Relaxed structures from a DFT study of Y on Bi's site in SrBi2Ta2O9 (Cmc21)

They can include metastable forms and reference structures, such as a clean host or a free molecule. Learned potentials proposed many of the starting structures, and made any amorphous part.

A periodic cell (Bi15O72Sr8Ta16Y, charge +2), relaxed in r2SCAN with forces of up to 0.33 eV/Å left:
112
Lattice="0 0 -11.1166 0 11.1055 -5.5583 12.5713 -2.7764 0" pbc="T T T"
O 10.445 8.41 -15.504
O 1.77 8.441 -15.362
O 6.283 8.398 -15.056
O 8.623 4.568 -14.144
O 0.007 6.72 -14.065
Ta 10.473 4.185 -14.004
Sr 12.561 6.935 -13.964
Ta 2.113 6.961 -13.976
O 3.966 7.297 -14.049
Bi 7.511 6.808 -13.562
Bi 4.989 9.519 -13.488
Bi 4.947 4.02 -13.436
O 2.158 5.429 -12.775
O 10.435 2.693 -12.747
O 10.491 8.265 -12.742
O 1.597 2.694 -12.631
O 10.836 5.5 -12.607
O 1.706 8.264 -12.589
O 6.303 5.443 -12.315
O 6.301 8.229 -12.294
O 6.214 2.601 -12.211
O 8.644 0.937 -11.357
O 3.829 3.504 -11.417
O 12.566 1.662 -11.314
O 8.617 6.646 -11.31
O 3.968 9.319 -11.28
O 0.001 9.97 -11.29
Sr 12.551 -1.4 -11.19
Ta 10.473 1.385 -11.226
Ta 2.052 4.134 -11.232
Sr 12.564 4.182 -11.194
Ta 10.503 6.971 -11.223
Ta 2.132 9.723 -11.23
Y 4.683 1.231 -10.808
Bi 7.769 4.576 -10.771
Bi 7.455 -1.191 -10.712
O 6.294 2.783 -10.735
Bi 5.046 7.072 -10.717
O 2.319 0.23 -10.118
O 10.461 2.856 -9.951
O 2.17 5.647 -9.998
O 10.425 8.429 -9.953
O 10.885 0.052 -9.839
O 1.635 2.865 -9.818
O 10.847 5.613 -9.845
O 1.726 8.411 -9.825
O 6.144 0.068 -9.52
O 6.327 5.596 -9.535
O 6.328 8.366 -9.524
O 3.967 1.838 -8.705
Ta 10.479 -1.357 -8.454
O 8.624 -0.972 -8.484
O 0.051 1.111 -8.548
Ta 2.116 1.423 -8.457
O 8.626 4.539 -8.538
O 0.021 6.728 -8.533
Ta 2.115 6.957 -8.469
O 3.979 7.291 -8.535
Sr 12.566 1.42 -8.428
Ta 10.487 4.187 -8.436
Sr 0.008 9.72 -8.418
Bi 4.998 9.497 -7.971
Bi 7.541 1.121 -7.91
Bi 7.517 6.763 -7.915
Bi 4.911 4.042 -7.751
O 2.18 -0.126 -7.264
O 10.499 2.708 -7.18
O 2.127 5.446 -7.228
O 10.477 8.248 -7.17
O 10.918 -0.047 -7.069
O 10.892 5.515 -7.053
O 1.764 2.707 -7.05
O 1.758 8.263 -7.037
O 6.248 2.658 -6.811
O 6.269 -0.137 -6.72
O 6.21 5.499 -6.703
O 6.285 8.247 -6.736
O 8.62 1.012 -5.857
O 3.961 3.865 -5.785
O 3.992 9.491 -5.782
Sr 0.008 1.393 -5.651
Ta 10.467 1.38 -5.679
Ta 2.054 4.193 -5.658
O 0.023 4.409 -5.749
O 8.621 6.525 -5.722
Ta 10.458 6.929 -5.654
Ta 2.102 9.713 -5.673
O 0.04 9.974 -5.688
Sr 0.01 6.961 -5.631
Bi 7.527 -1.308 -5.19
Bi 5.017 7.108 -5.161
Bi 5.047 1.527 -5.071
Bi 7.534 4.337 -5.095
O 2.136 0.137 -4.465
O 10.467 2.847 -4.404
O 2.11 5.687 -4.431
O 10.846 0.061 -4.29
O 1.732 2.866 -4.277
O 10.891 5.603 -4.281
O 6.289 0.039 -3.976
O 6.236 5.661 -3.969
O 6.276 2.861 -3.868
O 12.553 -1.641 -3.019
Ta 10.49 -1.37 -2.873
O 8.617 -0.976 -2.917
Ta 2.07 1.409 -2.892
Sr 12.549 1.415 -2.867
O 3.94 1.768 -2.891
Bi 7.608 1.053 -2.369
O 2.091 -0.109 -1.69
O 10.904 -0.047 -1.506
O 6.176 -0.081 -1.186

A periodic cell (Bi15O72Sr8Ta16Y, charge +2), relaxed in r2SCAN with forces of up to 0.19 eV/Å left:
112
Lattice="0 0 -11.1166 0 11.1055 -5.5583 12.5713 -2.7764 0" pbc="T T T"
O 10.447 8.399 -15.54
O 1.744 8.397 -15.397
O 6.354 8.386 -15.071
O 8.625 4.504 -14.131
O 0.018 6.713 -14.082
O 3.971 7.301 -14.117
Ta 10.485 4.173 -14.01
Ta 2.113 6.943 -14.01
Sr 0.006 9.689 -13.979
Bi 4.97 3.97 -13.598
Bi 7.542 6.655 -13.489
Bi 5.02 9.496 -13.498
O 10.491 2.682 -12.755
O 2.159 5.437 -12.761
O 10.425 8.222 -12.75
O 1.663 2.702 -12.63
O 10.853 5.487 -12.622
O 1.716 8.249 -12.616
O 6.22 2.532 -12.301
O 6.275 5.302 -12.314
O 6.287 8.154 -12.322
O 8.629 0.97 -11.425
O 3.91 3.605 -11.328
O 0.021 4.407 -11.281
O 8.617 6.501 -11.28
O 12.557 7.172 -11.312
O 3.951 9.311 -11.315
Sr 12.567 -1.396 -11.204
Ta 10.449 1.366 -11.237
Ta 2.083 4.137 -11.229
Sr 12.567 4.149 -11.226
Ta 10.473 6.917 -11.219
Ta 2.098 9.694 -11.234
Bi 5.029 7.06 -10.787
Y 4.95 1.667 -10.553
Bi 7.62 4.367 -10.605
Bi 7.621 -1.211 -10.542
O 2.202 0.128 -10.019
O 10.428 2.852 -9.961
O 2.195 5.633 -9.976
O 10.421 8.405 -9.966
O 10.852 0.039 -9.849
O 1.675 2.819 -9.827
O 10.898 5.586 -9.843
O 1.69 8.374 -9.847
O 6.229 0.082 -9.58
O 6.259 8.415 -9.591
O 6.29 5.685 -9.52
O 6.338 2.927 -9.417
O 8.614 -1.06 -8.604
O 12.554 -1.665 -8.535
Ta 10.508 -1.407 -8.451
O 3.941 1.782 -8.534
O 8.643 4.606 -8.527
O 0.03 6.666 -8.529
Ta 2.055 6.937 -8.451
O 3.946 7.426 -8.529
Ta 2.098 1.399 -8.44
Sr 12.553 1.372 -8.435
Ta 10.486 4.175 -8.447
Sr 0.009 9.719 -8.43
Bi 4.885 9.348 -8.069
Bi 7.488 1.265 -7.932
Bi 5.043 4.05 -7.903
Bi 7.566 6.832 -7.944
O 2.111 -0.122 -7.226
O 10.434 2.684 -7.2
O 2.167 5.447 -7.21
O 10.438 8.232 -7.203
O 10.836 -0.079 -7.068
O 1.686 2.699 -7.057
O 10.911 5.483 -7.061
O 1.7 8.259 -7.06
O 6.276 -0.138 -6.778
O 6.296 8.335 -6.804
O 6.289 2.694 -6.709
O 6.282 5.521 -6.749
O 12.566 1.638 -5.789
O 8.626 6.548 -5.772
O 3.966 9.352 -5.83
O 8.612 1.018 -5.711
Ta 10.478 1.374 -5.679
O 3.942 3.745 -5.717
Ta 2.088 4.142 -5.67
Ta 10.481 6.918 -5.678
Ta 2.107 9.717 -5.681
O 0.018 9.967 -5.732
Sr 12.56 -1.409 -5.65
Sr 0.015 6.932 -5.627
Bi 7.541 -1.263 -5.236
Bi 7.558 4.361 -5.18
Bi 5.045 7.14 -5.163
Bi 5.008 1.558 -5.149
O 2.108 0.084 -4.434
O 10.474 2.837 -4.4
O 2.103 5.631 -4.418
O 10.88 0.048 -4.293
O 1.638 2.829 -4.297
O 10.873 5.593 -4.291
O 6.358 0.088 -4.003
O 6.239 5.606 -3.975
O 6.324 2.843 -3.944
O 3.898 1.847 -3.065
O 12.546 -1.653 -2.983
O 8.623 -0.922 -2.985
Ta 10.497 -1.379 -2.892
Ta 2.068 1.406 -2.909
Sr 12.565 1.409 -2.869
Bi 7.792 1.214 -2.743
O 2.121 -0.1 -1.672
O 10.897 -0.062 -1.51
O 6.022 1.056 -1.419

A periodic cell (Bi15O72Sr8Ta16Y, charge +2), relaxed in r2SCAN with forces of up to 0.26 eV/Å left:
112
Lattice="0 0 -11.1166 0 11.1055 -5.5583 12.5713 -2.7764 0" pbc="T T T"
O 10.441 8.414 -15.505
O 1.825 8.455 -15.361
O 6.3 8.38 -15.051
O 8.621 4.558 -14.146
O 0.011 6.737 -14.089
Ta 10.477 4.187 -14.007
Sr 12.564 6.932 -13.97
Ta 2.127 6.961 -13.975
O 3.982 7.272 -14.021
Bi 7.513 6.791 -13.543
Bi 5.011 9.505 -13.482
Bi 4.928 3.992 -13.43
O 2.135 5.433 -12.775
O 10.448 2.701 -12.745
O 10.47 8.261 -12.736
O 1.59 2.697 -12.632
O 10.846 5.502 -12.614
O 1.708 8.267 -12.592
O 6.307 2.655 -12.285
O 6.28 5.447 -12.306
O 6.32 8.233 -12.279
O 8.653 0.939 -11.365
O 3.833 3.507 -11.449
O 12.567 1.66 -11.31
O 8.617 6.586 -11.303
O 12.569 7.194 -11.291
O 3.966 9.321 -11.277
Sr 12.548 -1.404 -11.186
Ta 10.483 1.386 -11.224
Ta 2.055 4.128 -11.234
Sr 0 6.957 -11.196
Ta 10.496 6.959 -11.221
Ta 2.126 9.725 -11.23
Y 4.63 1.07 -10.784
O 6.259 2.668 -10.804
Bi 7.702 4.526 -10.773
Bi 7.469 -1.206 -10.709
Bi 5.029 7.078 -10.714
O 2.253 0.264 -10.115
O 2.176 5.656 -10.006
O 10.41 8.418 -9.953
O 10.474 2.861 -9.946
O 10.884 0.054 -9.837
O 1.639 2.885 -9.806
O 10.866 5.608 -9.843
O 1.723 8.417 -9.822
O 6.15 0.034 -9.504
O 6.289 5.57 -9.524
O 6.333 8.359 -9.519
O 3.963 1.8 -8.7
O 3.986 7.295 -8.556
Ta 10.478 -1.36 -8.45
O 8.624 -0.968 -8.483
O 0.035 1.117 -8.533
Ta 2.105 1.425 -8.451
O 8.624 4.553 -8.533
O 0.038 6.742 -8.502
Ta 2.126 6.952 -8.477
Sr 12.561 1.429 -8.424
Ta 10.476 4.195 -8.439
Sr 0.006 9.72 -8.419
Bi 5.026 9.536 -7.98
Bi 7.547 1.117 -7.909
Bi 7.498 6.756 -7.921
Bi 4.897 4.03 -7.748
O 2.168 -0.124 -7.264
O 10.491 2.714 -7.181
O 2.151 5.446 -7.232
O 10.501 8.256 -7.166
O 10.912 -0.041 -7.067
O 10.89 5.524 -7.052
O 1.755 2.716 -7.048
O 1.827 8.275 -7.02
O 6.253 2.665 -6.816
O 6.272 -0.133 -6.714
O 6.184 5.504 -6.695
O 6.268 8.261 -6.722
O 8.616 1.022 -5.856
O 3.959 3.85 -5.777
O 0.023 4.428 -5.755
O 4.012 9.755 -5.758
Sr 0.001 1.392 -5.656
Ta 10.465 1.386 -5.682
Ta 2.054 4.199 -5.657
O 8.611 6.544 -5.737
Ta 10.443 6.932 -5.658
Ta 2.095 9.729 -5.678
O 0.05 9.966 -5.675
Sr 0.016 6.975 -5.636
Bi 7.533 -1.309 -5.179
Bi 5.046 1.517 -5.07
Bi 7.531 4.31 -5.095
Bi 5.054 7.065 -5.144
O 2.136 0.145 -4.475
O 10.465 2.85 -4.403
O 2.122 5.697 -4.436
O 10.84 0.065 -4.295
O 1.72 2.879 -4.276
O 10.879 5.609 -4.286
O 6.281 0.025 -3.965
O 6.246 5.649 -3.975
O 6.289 2.847 -3.889
O 12.548 -1.636 -3.046
Ta 10.489 -1.369 -2.878
O 8.618 -0.993 -2.922
Ta 2.053 1.413 -2.901
Sr 12.545 1.426 -2.87
O 3.933 1.76 -2.909
Bi 7.629 1.073 -2.37
O 2.042 -0.095 -1.702
O 10.907 -0.043 -1.511
O 6.213 -0.067 -1.192

A periodic cell (Bi15O72Sr8Ta16Y, charge +2), relaxed in r2SCAN with forces of up to 0.22 eV/Å left:
112
Lattice="0 0 -11.1166 0 11.1055 -5.5583 12.5713 -2.7764 0" pbc="T T T"
O 10.438 8.419 -15.508
O 1.822 8.458 -15.362
O 6.304 8.367 -15.05
O 8.621 4.562 -14.149
O -0.001 6.743 -14.102
Ta 10.479 4.188 -14.006
Sr 12.561 6.937 -13.969
Ta 2.121 6.965 -13.975
O 3.979 7.265 -14.01
Bi 7.524 6.783 -13.544
Bi 5.014 9.491 -13.472
Bi 4.93 4 -13.436
O 2.09 5.448 -12.777
O 10.443 2.702 -12.746
O 10.469 8.258 -12.738
O 1.608 2.701 -12.625
O 10.846 5.502 -12.612
O 1.7 8.273 -12.595
O 6.3 2.654 -12.294
O 6.283 5.448 -12.311
O 6.324 8.225 -12.276
O 3.847 3.612 -11.461
O 8.649 0.937 -11.357
O 12.556 1.658 -11.306
O 8.621 6.571 -11.291
O 12.568 7.198 -11.288
O 3.962 9.312 -11.282
Sr 12.552 -1.396 -11.186
Ta 10.477 1.389 -11.222
Ta 2.055 4.142 -11.232
Sr 0.002 6.958 -11.195
Ta 10.495 6.961 -11.219
Ta 2.124 9.728 -11.229
Y 4.638 1.016 -10.767
O 6.228 2.661 -10.816
Bi 7.693 4.518 -10.777
Bi 7.482 -1.22 -10.712
Bi 5.035 7.063 -10.717
O 2.259 0.262 -10.114
O 2.157 5.67 -10.005
O 10.41 8.421 -9.954
O 10.467 2.866 -9.948
O 10.88 0.057 -9.834
O 1.655 2.888 -9.806
O 10.874 5.611 -9.84
O 1.721 8.422 -9.819
O 6.158 0.012 -9.502
O 6.285 5.559 -9.522
O 6.33 8.353 -9.521
O 3.97 1.786 -8.698
O 3.985 7.292 -8.554
O 8.624 -0.973 -8.479
O 0.037 1.121 -8.536
O 8.624 4.559 -8.537
O 0.033 6.744 -8.497
Ta 2.123 6.957 -8.475
Ta 10.48 -1.359 -8.449
Ta 2.109 1.427 -8.449
Sr 12.563 1.431 -8.424
Ta 10.48 4.199 -8.439
Sr 0.006 9.73 -8.419
Bi 5.03 9.521 -7.985
Bi 7.548 1.104 -7.905
Bi 7.507 6.748 -7.925
Bi 4.9 4.029 -7.752
O 2.167 -0.12 -7.26
O 10.489 2.714 -7.185
O 2.147 5.449 -7.232
O 10.504 8.258 -7.169
O 10.914 -0.041 -7.066
O 10.888 5.526 -7.051
O 1.758 2.718 -7.048
O 1.823 8.278 -7.019
O 6.254 2.66 -6.823
O 6.269 -0.137 -6.708
O 6.189 5.498 -6.698
O 6.269 8.251 -6.72
O 8.617 1.019 -5.86
O 3.96 3.856 -5.779
O 0.022 4.428 -5.753
Sr 0.004 1.396 -5.652
Ta 10.467 1.389 -5.682
Ta 2.056 4.204 -5.657
O 8.609 6.552 -5.745
Ta 10.443 6.936 -5.658
Ta 2.09 9.731 -5.679
O 4.011 9.756 -5.75
O 0.049 9.971 -5.671
Sr 0.012 6.976 -5.637
Bi 7.532 -1.316 -5.18
Bi 5.056 1.513 -5.083
Bi 7.544 4.298 -5.096
Bi 5.057 7.056 -5.148
O 2.141 0.146 -4.472
O 10.456 2.853 -4.407
O 2.12 5.701 -4.437
O 10.837 0.068 -4.294
O 1.725 2.883 -4.274
O 10.872 5.616 -4.286
O 6.281 0.019 -3.961
O 6.258 5.647 -3.98
O 6.3 2.84 -3.903
O 12.55 -1.625 -3.043
Ta 10.49 -1.365 -2.878
O 8.617 -0.994 -2.919
Ta 2.062 1.417 -2.9
Sr 12.546 1.428 -2.867
O 3.938 1.763 -2.906
Bi 7.625 1.071 -2.364
O 2.044 -0.092 -1.7
O 10.903 -0.041 -1.509
O 6.217 -0.082 -1.188

A periodic cell (Bi35O162Sr18Ta36Y), relaxed in r2SCAN:
252
Lattice="12.5713 8.3291 0 12.5713 -8.3291 0 0 0 -16.6749" pbc="T T T"
Bi 7.498 -1.188 -16.276
Bi 17.594 -1.192 -16.302
Y 5.096 1.61 -16.297
Bi 20.105 1.576 -16.304
Bi 17.592 4.344 -16.298
Bi 7.548 4.354 -16.282
O 2.103 0.09 -15.554
O 10.456 -2.698 -15.52
O 14.714 -2.715 -15.522
O 23.024 0.081 -15.519
O 10.442 2.86 -15.516
O 14.673 2.856 -15.52
O 10.87 -5.498 -15.399
O 14.198 -5.495 -15.393
O 10.86 0.058 -15.396
O 14.263 0.051 -15.401
O 10.875 5.61 -15.401
O 14.26 5.609 -15.397
O 6.289 -2.686 -15.099
O 18.833 -2.664 -15.1
O 6.225 0.077 -15.063
O 18.865 0.107 -15.106
O 6.366 2.911 -15.052
O 18.834 2.878 -15.107
O 3.935 1.769 -14.273
O 12.569 -7.195 -14.076
O 12.568 -1.635 -14.094
O 8.613 -1.019 -14.119
O 16.513 -0.994 -14.102
O 21.189 1.777 -14.111
O 12.565 3.92 -14.082
O 16.513 4.543 -14.118
O 8.632 4.59 -14.105
Ta 10.466 -6.925 -14.009
Ta 14.674 -6.922 -14.031
Sr 12.562 -4.15 -13.977
Ta 10.461 -1.373 -14.012
Ta 14.668 -1.378 -14.013
Sr 12.565 1.397 -13.989
Ta 10.472 4.185 -14.007
Ta 14.666 4.18 -14.009
Sr 12.569 6.952 -13.986
Bi 7.53 -4.329 -13.522
Bi 17.638 -4.32 -13.545
Bi 5.032 -1.543 -13.522
Bi 20.114 -1.544 -13.522
Bi 7.509 1.223 -13.524
Bi 17.595 1.22 -13.522
O 2.141 -0.078 -12.757
O 10.451 -2.854 -12.74
O 14.682 -2.855 -12.738
O 23.016 -0.081 -12.742
O 10.445 2.699 -12.741
O 14.68 2.697 -12.742
O 10.871 -5.608 -12.619
O 14.301 -5.611 -12.626
O 10.866 -0.056 -12.62
O 14.262 -0.058 -12.621
O 10.881 5.501 -12.615
O 14.268 5.5 -12.618
O 6.298 -2.859 -12.324
O 18.849 -2.867 -12.334
O 6.248 -0.084 -12.303
O 18.864 -0.086 -12.323
O 6.281 2.675 -12.314
O 18.834 2.692 -12.328
O 8.619 -4.548 -11.333
O 16.525 -4.538 -11.302
O 12.568 -3.928 -11.306
O 3.945 -1.774 -11.314
O 21.192 -1.775 -11.332
O 8.614 1.004 -11.327
O 16.512 1.003 -11.329
O 12.564 1.631 -11.307
O 12.57 7.196 -11.308
Sr 12.574 -6.942 -11.21
Ta 10.467 -4.174 -11.23
Ta 14.681 -4.174 -11.229
Ta 2.099 -1.392 -11.233
Sr 12.567 -1.4 -11.21
Ta 10.461 1.377 -11.233
Ta 14.663 1.376 -11.232
Sr 12.57 4.155 -11.206
Ta 10.468 6.933 -11.231
Bi 7.531 -1.205 -10.74
Bi 17.593 -1.205 -10.742
Bi 5.018 1.571 -10.727
Bi 20.105 1.572 -10.744
Bi 7.537 4.342 -10.736
Bi 17.594 4.35 -10.745
O 10.452 -2.697 -9.96
O 14.678 -2.694 -9.961
O 2.112 0.088 -9.966
O 23.023 0.08 -9.96
O 10.45 2.855 -9.961
O 14.679 2.856 -9.962
O 10.868 -5.499 -9.841
O 14.264 -5.497 -9.839
O 10.868 0.055 -9.841
O 14.259 0.055 -9.839
O 10.872 5.608 -9.841
O 14.262 5.611 -9.842
O 18.837 -2.679 -9.55
O 6.293 -2.679 -9.546
O 6.263 0.097 -9.535
O 18.864 0.097 -9.546
O 6.298 2.87 -9.537
O 18.835 2.874 -9.549
O 16.512 -0.999 -8.552
O 21.186 1.777 -8.554
O 8.618 4.554 -8.554
O 12.563 -7.183 -8.522
Ta 10.463 -6.923 -8.451
O 12.565 -1.631 -8.523
Ta 10.464 -1.37 -8.451
Ta 14.663 -1.372 -8.451
O 8.616 -0.998 -8.546
O 3.941 1.778 -8.53
O 12.564 3.919 -8.525
Ta 10.466 4.179 -8.452
Ta 14.665 4.181 -8.453
O 16.512 4.553 -8.548
Ta 14.663 -6.923 -8.45
Sr 12.564 -4.152 -8.431
Sr 12.564 1.399 -8.428
Sr 12.565 6.954 -8.43
Bi 7.531 -4.334 -7.964
Bi 17.594 -4.339 -7.963
Bi 5.022 -1.558 -7.962
Bi 20.103 -1.56 -7.963
Bi 7.531 1.215 -7.955
Bi 17.594 1.218 -7.964
O 10.447 -2.854 -7.182
O 14.68 -2.856 -7.183
O 2.104 -0.084 -7.189
O 23.016 -0.079 -7.183
O 10.448 2.697 -7.181
O 14.678 2.696 -7.183
O 10.865 -5.603 -7.061
O 14.255 -5.604 -7.06
O 10.867 -0.053 -7.058
O 14.26 -0.055 -7.058
O 10.867 5.499 -7.062
O 14.257 5.498 -7.061
O 6.293 -2.863 -6.768
O 18.834 -2.866 -6.768
O 6.257 -0.085 -6.755
O 18.864 -0.089 -6.769
O 6.287 2.684 -6.76
O 18.833 2.689 -6.77
O 16.51 -4.55 -5.769
O 8.613 -4.547 -5.772
O 3.938 -1.774 -5.772
O 21.183 -1.781 -5.774
O 8.613 1.004 -5.765
O 16.512 1.002 -5.772
Sr 12.559 -6.949 -5.653
Ta 10.461 -4.171 -5.672
Ta 14.661 -4.173 -5.673
O 12.561 -3.916 -5.742
Ta 10.461 1.377 -5.669
Ta 14.663 1.375 -5.671
O 12.563 1.63 -5.739
Sr 12.561 4.154 -5.65
Ta 10.46 6.929 -5.674
Ta 14.661 6.93 -5.675
O 12.56 7.186 -5.742
Sr 12.563 -1.395 -5.642
Bi 7.526 -1.205 -5.169
Bi 17.592 -1.204 -5.183
Bi 5.014 1.566 -5.186
Bi 20.105 1.573 -5.183
Bi 7.529 4.346 -5.182
Bi 17.591 4.347 -5.186
O 10.442 -2.693 -4.399
O 14.676 -2.696 -4.4
O 2.109 0.083 -4.412
O 23.006 0.078 -4.404
O 10.445 2.856 -4.401
O 14.68 2.857 -4.404
O 10.864 -5.498 -4.284
O 14.257 -5.498 -4.285
O 10.863 0.052 -4.276
O 14.263 0.053 -4.277
O 10.862 5.605 -4.283
O 14.257 5.607 -4.283
O 6.284 -2.68 -3.987
O 18.827 -2.686 -3.983
O 6.251 0.093 -3.971
O 18.864 0.097 -3.989
O 6.28 2.871 -3.985
O 18.834 2.876 -3.989
O 12.555 -7.196 -2.978
O 8.601 -1.006 -2.971
O 16.512 -0.993 -2.992
O 3.932 1.779 -2.965
O 21.182 1.784 -2.992
O 12.559 3.919 -2.966
O 8.61 4.554 -2.993
O 16.508 4.559 -2.987
Ta 10.458 -6.924 -2.895
Ta 14.653 -6.926 -2.899
Sr 12.557 -4.15 -2.876
O 12.565 -1.633 -2.949
Ta 10.45 -1.369 -2.887
Ta 14.667 -1.378 -2.886
Sr 12.561 1.396 -2.867
Ta 10.457 4.179 -2.892
Ta 14.66 4.177 -2.896
Sr 12.557 6.948 -2.876
Bi 7.527 -4.319 -2.406
Bi 17.599 -4.333 -2.407
Bi 5.004 -1.552 -2.397
Bi 20.092 -1.559 -2.393
Bi 7.492 1.241 -2.38
Bi 17.596 1.227 -2.407
O 10.446 -2.856 -1.624
O 14.719 -2.871 -1.619
O 2.115 -0.085 -1.636
O 23.016 -0.076 -1.624
O 10.442 2.696 -1.622
O 14.675 2.693 -1.628
O 10.867 -5.606 -1.504
O 14.218 -5.614 -1.512
O 10.854 -0.052 -1.494
O 14.261 -0.059 -1.497
O 10.858 5.499 -1.502
O 14.256 5.494 -1.504
O 6.292 -2.837 -1.208
O 18.812 -2.844 -1.191
O 18.864 -0.071 -1.207
O 6.157 -0.005 -1.155
O 6.295 2.728 -1.208
O 18.829 2.707 -1.21
O 16.472 -4.75 -0.198
O 8.615 -4.543 -0.214
O 12.568 -3.911 -0.194
O 3.939 -1.755 -0.21
O 21.182 -1.754 -0.209
O 8.596 1.021 -0.196
O 16.511 1.016 -0.216
O 12.557 1.632 -0.183
O 12.561 7.184 -0.198
Sr 12.548 -6.958 -0.095
Ta 10.465 -4.174 -0.115
Ta 14.657 -4.199 -0.115
Sr 12.563 -1.393 -0.091
Ta 23.032 -1.397 -0.114
Ta 10.451 1.381 -0.111
Ta 14.66 1.379 -0.114
Sr 12.56 4.154 -0.093
Ta 14.652 6.924 -0.12
